6H-zinc monoselenide (P6₃mc, no. 186), +3% [11̄00] uniaxial strain, lateral dimensions fixed
functional: PET-MAD-S 1.6 (machine-learned potential)
energy relative to the unstrained structure: 6.169 meV/atom
tension-positive uniaxial stress: 2.880 GPa

rock salt lithium chloride (Fm3̄m, no. 225), -2% (001) biaxial strain
functional: GGA-PBEsol
density ρ: 2.226 g cm⁻³
average nearest-neighbour interatomic distance: 2.482 Å
minimum distance from Cl to its nearest neighbors: 2.482 Å
maximum first-shell bond length around chlorine: 2.567 Å
strain perpendicular to the (001) plane: 1.395 %
expt.: unstrained LiCl (rock-salt, Fm-3m): density 2.07 g/cm³

Ba2ZrTiO6 (Fm-3m)
functional: HSEsol
calculated bandgap energy: 3.86 eV
expt.: Ba2ZrTiO6 (alloy, Pm-3m): band gap 3.3 eV (diffuse reflectance)

zinc blende ZnO, +1.6% [111] uniaxial strain, lateral dimensions fixed
functional: rigid-ion Morse (force field)
energy relative to the unstrained structure: 2.258 meV/atom
tension-positive uniaxial stress: 3.861 GPa